{"formula": "ordered InSe0.5S0.5", "sg": "R3m, No. 160", "xc": "BLYP+D3(BJ)", "volume per atom [Å³ per atom]": 28.1}
{"formula": "ordered Ta0.5Nb0.5", "sg": "Pm-3m, No. 221", "xc": "DFT (PBEsol)", "volume per atom [Å³ per atom]": 17.6}
{"formula": "molybdenum sulfoselenide", "sg": "C2/m, No. 12", "xc": "PBE+D3(BJ)", "volume per atom [Å³ per atom]": 18.6}
{"formula": "ordered Mg0.5Zn0.5Se", "sg": "R3m, No. 160", "xc": "DFT (PBE)", "volume per atom [Å³ per atom]": 25.2}
{"formula": "cubic zinc telluride", "xc": "DFT (PBE)", "volume per atom [Å³ per atom]": 29.8, "experiment": "volume 28.08 Å³/atom (diffraction)"}
{"formula": "rocksalt yttrium monobismuthide", "sg": "Fm-3m, No. 225", "xc": "vdW-DF-cx", "volume per atom [Å³ per atom]": 30.6}
{"formula": "TiTa3C3", "sg": "R3m", "xc": "PET-MAD-S 1.6 (machine-learned potential)", "volume per atom [Å³ per atom]": 12.0}
{"formula": "Ti3Co3Si2Ge", "sg": "P-6, No. 174", "xc": "AM05", "volume per atom [Å³ per atom]": 12.8}
{"formula": "Sn2GeS3Se3", "sg": "P31m", "xc": "PET-MAD-S 1.6+D3(BJ) (machine-learned potential)", "volume per atom [Å³ per atom]": 23.5}
{"formula": "Ge2BiSbTeSe4", "sg": "Cm, No. 8", "xc": "MACE-MPA-0 (machine-learned potential)", "volume per atom [Å³ per atom]": 29.7}
{"formula": "ordered Zn0.5Cd0.5Se", "sg": "P-4m2, No. 115", "xc": "PBE+D3(BJ)", "volume per atom [Å³ per atom]": 23.0}
{"formula": "Ag3In4Sb", "sg": "Pm, No. 6", "xc": "DFT (PBEsol)", "volume per atom [Å³ per atom]": 23.0}
{"formula": "dhcp palladium", "xc": "DFT (PBEsol)", "volume per atom [Å³ per atom]": 14.6, "experiment": "Pd (Fm-3m): volume 14.75 Å³/atom (diffraction)"}
{"formula": "Co2AlO4", "sg": "Fd-3m, No. 227", "xc": "DFT (PBE)", "volume per atom [Å³ per atom]": 10.0}
{"formula": "ordered W0.5Mo0.5Te2", "sg": "Pmmn, No. 59", "xc": "rVV10", "volume per atom [Å³ per atom]": 26.6}
{"formula": "In2GaP3", "sg": "P3m1, No. 156", "xc": "DFT (PBEsol)", "volume per atom [Å³ per atom]": 23.6}